Computed values

Formula	Case	Theory	Calculated energy band gap [eV]	observed
(110)-oriented chalcopyrite ZnSnP2 surface	7.9 Å thin film	HSE06@PBE	1.31	bulk ZnSnP2 (I-42d): band gap = 1.67 eV (295 K, band-to-band photoluminescence)